DFT results

HSE gives the neutral O vacancy in Cs2 O12 Te1 Ti1 W2 in C2/m (μ_O at the O-rich limit) a formation energy E$_f$ of 1.57 eV.

r²SCAN predicts that the chromium carbide Cr$_5$C$_4$ in I4/m has a calculated bandgap of 0.00 eV.

r²SCAN gives the silver gallium aluminum oxide Ag$_2$GaAlO$_4$ in P$\bar{3}$m1 an average volume per atom of 11.5 A^3/atom.

r²SCAN gives the (001) surface of K3Zn2(OH)2F5 in C2 an ionisation energy of 4.85 eV.

r²SCAN predicts that iron sesquioxide in C2/m has a crystal density of 3.89 g/cc and a decomposition energy ΔE$_d$ (compound minus competing phases) of 89 meV/atom. In experiments on Fe2O3 (hematite, R-3c), the density is 5.27 g/cm³ (298 K).

r²SCAN predicts that Tl3InZr2O10 in P-1 has a crystal density of 8.27 g/cc, a decomposition energy ΔE$_d$ (compound minus competing phases) of 131 meV/atom and a cohesive energy (E$_{coh}$) of 4.96 eV/atom.

r2SCAN+D3 predicts that S4 Sb3 Ti2 in P$\bar{1}$ has a compression modulus of 33 GPa.

HSEsol gives Mg31 S8 Sn1 Te24 in Cm a calculated bandgap of 1.90 eV.

r²SCAN gives the niobium molybdenum sulfide NbMo$_6$S$_8$ in P$\bar{1}$ a G of 35 GPa and a Young's modulus E of 90 GPa.

r²SCAN gives an isolated Cu impurity in C1 N3 Ta4 in P$\bar{6}$m2 an E$_{sol}$(Cu) of 2.13 eV, a solution energy of Cu at the solubility limit of 2.13 eV, a change in supercell volume due to one Cu atom of -1.5 Å3 and a ΔH$_{sol}$(saturation) − ΔH$_{sol}$(elemental reference) of 0.00 eV.

r²SCAN predicts that Hf2 O3 S1 in P2$_1$/c has a magnetic moment per atom of 0.00 μ_B/atom.

r2SCAN+rVV10 predicts that the gallium selenide Ga$_7$Se$_{10}$ in R32 has a magnetic moment per atom of 0.00 μ_B/atom.

r²SCAN gives the rhodium zinc germanide Rh$_2$ZnGe in Fm$\bar{3}$m an average volume per atom of 13.5 A^3/atom.

vdW-DF3-opt2 gives Ge5 S6 Tl2 in P2$_1$/c a layer exfoliation energy of 20.5 meV/Å².

r²SCAN predicts that a (013) slab of zirconium palladium antimonide ZrPdSb in Pnma has an E$_{surf}$ of 1.23 J m-2.

the study of doping limits (r2SCAN+rVV10, against HSE06's band edges) predicts that bismuth oxyselenide in I4/mmm has a lowest Fermi level attainable by p-type doping, referenced to the VBM of 0.08 eV and a CBM energy minus n-type Fermi-level pinning energy of -0.58 eV.

r²SCAN predicts that the lithium calcium tungsten oxide Li$_4$CaW$_3$O$_{12}$ in P2/c has an average volume per atom of 10.8 A^3/atom.

r²SCAN predicts that L12 ZrIr3 in Pm-3m has a formation energy per atom of -0.80 eV/atom.

r²SCAN gives intermetallic Fe$_2$Co in I4/mmm a maximum magnetic moment on an individual atom of 2.94 Bohr magnetons, a net magnetization of 2.51 T, a spin polarization ratio at the Fermi energy (absolute value) of 14 % and an energy of the lowest non-ferromagnetic order relative to the ferromagnetic state of 279 meV per magnetic atom. As measured, Fe2Co (phase not stated) has a saturation magnetisation of 2.43 T (298 K, saturation induction, approximate composition).

r²SCAN predicts that Bi1 La1 Li1 Lu1 O6 in P2$_1$ has a crystal density of 7.86 g/cc, a decomposition energy ΔE$_d$ (compound minus competing phases) of 48 meV/atom and a cohesive energy (E$_{coh}$) of 5.47 eV/atom.

r²SCAN gives the copper titanium nitride CuTi$_{35}$N$_{36}$ in P4/mmm a G of 199 GPa and a Young's modulus E of 488 GPa.

r²SCAN gives intermetallic Ti$_2$Ir$_2$PtZn in C2/m a calculated bandgap of 0.00 eV.

r²SCAN gives Ag1 Ba4 Cu3 F4 S4(110) surface in P$\bar{4}$2m an E$_{surf}$ of 0.73 J m-2.

HSE predicts that β-tin(II) selenide in Cmcm has a calculated minimum direct energy gap of 0.72 eV. Measurements on SnSe (orthorhombic layered Pmcn, Pnma) find a smallest direct gap of 1.05 eV (300 K, polarised white-light reflection/transmission).